1. NaIn (Fd-3m), (210) surface: DFT-r2SCAN (remark: perhaps lowered by a distortion) surface energy γ 0.50 J/m2
2. Ag8TiS6 (Pna21): r2SCAN+rVV10 theoretical band gap 0.90 eV
3. titanium molybdenum boride (TiMoB) (Cmcm): DFT-r2SCAN shear modulus 133 GPa, Young's modulus (Y) 336 GPa
4. titanium copper silicide (Ti2CuSi4) (Cmcm): DFT-r2SCAN shear modulus 109 GPa, Young's modulus (Y) 260 GPa
5. LaSc2O4 (Cmcm), (001) surface: r2SCAN+rVV10 work function 3.19 eV
6. PrTaO4 (P21/c), (100) surface: DFT-r2SCAN (remark: 4f levels left out) ionisation energy 6.09 eV
7. ordered CuIn0.5Al0.5Te1.875S0.125 (P1): DFT-r2SCAN average volume per atom 28.2 A^3/atom
8. L11 NiCu, (01-12)-oriented surface: r2SCAN+rVV10 work function 4.96 eV
9. bismuth scandium sulfide (BiScS2) (C2/c), neutral S vacancy defect (Vac_S): r2SCAN+rVV10 change in total supercell magnetisation on introducing a vacancy 0.00 Bohr magnetons
10. Ca3AsN (Pnma), C on N's site: the study of a defect (r2SCAN+rVV10, along one configuration coordinate) Huang-Rhys factor of the defect 9.4, room-temperature linewidth of the acceptor emission band 0.347 eV
11. corundum-type Mg4Ta2O9: QSGW theoretical band gap 8.22 eV
12. Gd3Pd2 intermetallic (Pbam): DFT-r2SCAN B0 72 GPa
13. Dy2SbSe (Pmmn): r2SCAN+rVV10 B0 77 GPa
14. Ca2PbI6 (R-3m): r2SCAN+rVV10 net spin moment 0.00 μB/atom
15. calcium ruthenium tungsten oxide (Ca24Ru5WO36) (P-1): DFT-r2SCAN (remark: the magnetic order is undecided) maximum local magnetic moment 1.09 Bohr magnetons, net magnetization 0.11 T, energy change from FM to the most stable non-FM ordering 1 meV per magnetic atom
16. barium metatantalate (P-31m): DFT-r2SCAN energy of the self-trapped electron level below the conduction band edge 2.48 eV, energy gain on self-trapping of an excess electron 0.99 eV
17. magnesium zinc sulfide (Mg2ZnS3) (Cc): r2SCAN+rVV10 B0 67 GPa
18. LiIrAl2 (Fm-3m), (110) surface: DFT-r2SCAN work function 4.31 eV
19. realgar (tetraarsenic tetrasulfide), (1 1 -1)-oriented surface: r2SCAN+rVV10 surface energy γ 0.16 J/m2
20. honeycomb lithium iridate: DFT-r2SCAN net spin moment 0.00 μB/atom
21. AlHf3N4 (Pm-3m): r2SCAN+rVV10 shear modulus 144 GPa, Young's modulus (Y) 366 GPa
22. ZrNbGa intermetallic (I4/mmm), (0 0 1)-oriented surface: DFT-r2SCAN energy of fluorine adsorption with the regularized-restored SCAN (r²SCAN) functional -2.315 eV
23. AlB2-type ytterbium disilicide: DFT-r2SCAN elongation of the Wulff shape 1.08, flatness of the equilibrium crystal shape 1, Wulff area fraction of the main facet family 50 %, average surface energy of the equilibrium crystal shape 0.761 J/m2, formation energy at a particle size of 5 nm -0.419 eV/atom, Wadell sphericity of the Wulff polyhedron 0.94
24. anti-Th3P4-type La4Sb3: r2SCAN+rVV10 ΔHf -1.34 eV/atom [measured: formation enthalpy -832.1 kJ/mol (300 K, direct-reaction isoperibol calorimetry)]
25. Ba3ZnIn (Cmcm): r2SCAN+rVV10 D_calc 4.78 g/cm^3, energy above the lowest-energy combination of other phases 37 meV atom⁻¹, E_coh 2.51 eV/atom, Fermi-level density of states 0.62 per eV per atom
26. Ca16Cr15AsO48 (P-1): r2SCAN+U (remark: the magnetic order is undecided) maximum local magnetic moment 2.13 Bohr magnetons, net magnetization 0.01 T
27. AcRh3Sn2 intermetallic (P6/mmm), neutral Rh vacancy defect (Vac_Rh): DFT-r2SCAN change in total supercell magnetisation on introducing a vacancy 0.00 Bohr magnetons
28. barium tetragermanate (P321): DD-r2SCANH with spin-orbit coupling theoretical band gap 6.92 eV
29. Cu2CdGeTe3Se (Cm), substitutional Ta impurity at the Cu site (Ta_Cu): r2SCAN+rVV10, against HSE06's band edges defect luminescence band maximum 0.34 eV, classical capture barrier 0.44 eV
30. karrooite (magnesium dititanate) (Cmcm), (1 0 0)-oriented surface: r2SCAN+rVV10 surface energy γ 1.16 J/m2
31. lanthanum molybdenum oxide (LaMoO4) (C2/c): DFT-HSE06 ΔHf -2.71 eV/atom
32. Ag2CdSnSe2S2 (C2), substitutional P impurity at the S site (P_S): the study of a defect (r2SCAN+rVV10, along one configuration coordinate) Huang-Rhys factor of the defect 10.5, room-temperature linewidth of the acceptor emission band 0.23 eV